As measured, H2CdO2 (P-3m1) has a band gap of 4.45 eV (nanostructure, 40 nm, optical absorption).
Task: estimate the HSE06@PBE result for H2CdO2 in Cm, no. 8 (ε_[100] = +1%, uniaxial).
Answer: theoretical band gap 3.23 eV

Task: estimate the DFT (PBE) result for CdMn5Te6 in C2/m, no. 12.
Answer: theoretical band gap 0.00 eV

Measurements on unstrained Si3N4 (P31c) find an optical gap of 5.6 eV (powder, diffuse reflectance edge).
Task: estimate the HSE06@PBE result for α-Si3N4 in P31c (+2.4% biaxial strain in the (10-10) plane).
Answer: theoretical band gap 6.00 eV

Task: estimate the DFT-LDA result for As4S3Te3 in Immm (at 2 GPa).
Answer: theoretical band gap 0.00 eV

Experiment gives HfTiO4 (orthorhombic, Pbcn) an optical gap of 3.42 eV (film, annealed, indirect allowed transition, XPS Hf:Ti 0.38:0.62, optical absorption).
Task: estimate the GW (G0W0 from LDA) result for HfTiO4 in P-4m2.
Answer: theoretical band gap 3.99 eV

In experiments on unstrained GaAs (F-43m), the band gap is 1.42 eV (300 K).
Q: What does PBEsol0 give for zinc-blende GaAs ([110] axis strained by +3%, remaining dimensions unchanged)?
A: The theoretical band gap is 1.17 eV.

Task: estimate the DFT (PBEsol) result for BeFeCo2 in P4/mmm, no. 123.
Answer: theoretical band gap 0.00 eV

Q: What does HSE06+D3(BJ) give for a nanosheet of Bi3SbTe6?
A: The theoretical band gap is 1.30 eV.